Formula & Space group & System & Method & Remark & Result & lab value \\
\hline
rock-salt sodium hydride & - & - & PET-MAD-S 1.6 (machine-learned potential) & - & atomic volume 13.7 Å^3/atom & volume 14.53 Å³/atom (diffraction) \\
Cd2HgZnSe4 & Cm & +2% biaxial strain in the (001) plane & Stillinger-Weber (force field) & - & atomic volume 27.1 Å^3/atom & - \\
SnGe2N4 & Imma & -1% biaxial strain in the (001) plane & DFT (PBEsol) & - & largest N–ligand distance in the first coordination shell 2.149 Å; relative change in the (001) interplanar spacing 0.853 % & - \\
Li2Co3NbO8 & P63mc & - & PBE+U & - & atomic volume 9.7 Å^3/atom & - \\
ScCdInO4 & R3m & +1.6% biaxial strain in the (0001) plane & DFT (PBEsol) & - & calculated bandgap energy 1.23 eV & - \\
O4 Ti1 V1 & I-4m2, #119 & at 16 GPa & DFT (PBEsol) & - & atomic volume 9.9 Å^3/atom & - \\
Eu2 Mo1 Ni1 O6 & Fm-3m, #225 & - & PBE+U & - & maximum atom-resolved spin moment 6.710 μB & - \\
Al2 As1 B1 N4 & Pm, #6 & - & PBE+D3 & - & calculated bandgap energy 1.31 eV & - \\
Mo1 O6 Te1 & I4/m, #87 & - & DFT (PBE) & doubtful & hole effective mass (harmonic mean over directions) 1.730 m₀ & - \\
rock-salt barium monoselenide & Fm-3m, #225 & - & DFT (PBE) & - & atomic volume 37.3 Å^3/atom & volume 35.94 Å³/atom (diffraction) \\
Cl1 Mg2 P1 & R3m, #160 & +2.4% biaxial strain in the (0001) plane & MACE-MPA-0 (machine-learned potential) & - & atomic volume 26.2 Å^3/atom & - \\
cubic PbZrO3 & Pm-3m & - & WC & doubtful & hole effective mass (harmonic mean over directions) 1.714 m₀ & - \\
K2 Nb1 S6 Sb1 & P4/m, #83 & at 6 GPa & MACE-MPA-0 (machine-learned potential) & - & atomic volume 21.9 Å^3/atom & - \\
body-centered cubic gold & - & - & DFT (PBEsol) & - & atomic volume 17.4 Å^3/atom & Au (Fm-3m): volume 16.88 Å³/atom (293 K, diffraction) \\
rutile TiO2 & P42/mnm & at 5 GPa & Buckingham (force field) & - & atomic volume 9.9 Å^3/atom & TiO2 (P42/mnm) at ambient pressure: volume 10.40 Å³/atom (diffraction) \\
O9 Ta2 Te2 & Fdd2, #43 & on the lattice of Te2V2O9 & DFT (PBE) & - & hole effective mass (harmonic mean over directions) 1.453 m₀ & - \\
Ge3 Pb1 Sn4 & Pm, #6 & - & PBE+D3(BJ) & - & electronic density of states near the Fermi level (within about 0.2 eV) 0.096 states/eV per atom & - \\
Co3Ni3Sn4S4 & Cm & -0.8% biaxial strain in the (001) plane & DFT (PBEsol) & - & electronic density of states near the Fermi level (within about 0.4 eV) 0.623 states/eV per atom; energy relative to the unstrained structure 1.105 meV atom⁻¹; average of the two in-plane principal stresses (tension taken as positive) -1.483 GPa & - \\
gallium(III) antimonide & P-6m2, #187 & - & DFT (PBE) & - & electronic density of states near the Fermi level (within about 0.2 eV) 0.492 states/eV per atom; Fermi-surface average of v$_F$ 11.00 10⁵ m/s & - \\
W2SSe3 & P3m1 & +0.75% uniaxial strain along [1-100] & r²SCAN+D3(BJ) & - & calculated bandgap energy 0.98 eV & - \\
V6OsGe & Pm-3 & -1.5% uniaxial strain along [110] & DFT (PBE) & - & electronic density of states near the Fermi level (within about 0.2 eV) 0.858 states/eV per atom; energy relative to the unstrained structure 2.407 meV atom⁻¹; uniaxial normal stress (compression negative) -3.693 GPa & - \\
Si7 Sn1 & P-43m, #215 & +1% biaxial strain in the (001) plane & GFN1-xTB (tight binding) & without LO-TO splitting & highest optical phonon frequency at Γ 436 cm-1 & - \\
carborundum & P3m1, #156 & +1.2% biaxial strain in the (10-10) plane & DFT (PBEsol) & - & atomic volume 10.5 Å^3/atom & unstrained SiC (R3m): volume 10.35 Å³/atom (diffraction) \\
tin monocarbide & P6$_3$mc, #186 & -1.5% uniaxial strain along [1-100] & DFT (PBEsol) & - & calculated bandgap energy 0.85 eV & - \\